Calculated properties

InGaSSe (space group Cm), sheet, 3 layers by r2SCAN+D3(BJ) (remark: doubtful) → VBM depth below vacuum 5.7 eV
Zr$_2$Ti$_2$CrN$_5$ (space group I4mm, tetragonal) by r²SCAN (remark: not the ground state) → N(E) within ~0.2 eV of E$_F$ 0.361 states/eV per atom, spin polarization near the Fermi level -0.63 %, largest on-site spin moment 2.617 μ_B
Ta$_2$V$_3$Mo (space group R-3m, rhombohedral), Cr on the vanadium site, 1 of 12 replaced by LDA (remark: doubtful: the average over energy may be far from the value at the Fermi level itself, and can even change the other way) → N(E) within ~0.4 eV of E$_F$ 0.684 states/eV per atom
Cd$_6$Hg$_4$Zn$_2$SbSe$_{11}$ (space group Cm, monoclinic) by HSE06 → theoretical largest energy gap near the Fermi level 0.340 eV, theoretical energy separation between the highest filled and lowest empty states 0.000 eV
NiAs-type SnCu (space group P63/mmc) by AM05 → N(E) within ~0.4 eV of E$_F$ 0.341 states/eV per atom
YSc4Pd5 (space group P4/mmm), (110) surface, 9.4 Å film by HISS → electron work function 3.4 eV
hexagonal perovskite Ba$_5$Nb$_4$O$_{15}$ by r²SCAN → volume per atom 14 Å^3/atom; vs observed: volume 14.28 Å³/atom (298 K, diffraction)
Ti3AsN (space group Cmcm), neutral N-on-As antisite, 30-atom cell by PBEsol → N(E) within ~0.4 eV of E$_F$ 0.530 states/eV per atom
Fe$_7$Rh (space group Im-3m, cubic), neutral vacancy on the Rh sublattice, simulation box of 32 atoms by OFR2 → N(E) within ~0.4 eV of E$_F$ 0.903 states/eV per atom, spin polarization near the Fermi level -20.45 %, net spin magnetization integrated over the cell 75.93 μ_B, largest on-site spin moment 2.781 μ_B
Nb$_3$V$_2$N$_5$ (space group P-6m2, hexagonal), neutral vacancy on the N sublattice (next to 3 Nb and 3 V), 40-atom simulation cell, with respect to the elemental phases by r²SCAN → defect formation enthalpy ΔH$_f$ 4.4 eV
Ca6SO2Cl6 (space group P-31m) by PBEsol+D3 → volume per atom 21 Å^3/atom
CaMgNi$_2$In$_4$ (space group Amm2, orthorhombic), (010) surface plane, t$_{film}$ = 4.2 Å by r2SCAN+rVV10 (remark: doubtful: it includes the strain energy of another functional's geometry) → E$_{surf}$ 1.1 J m-2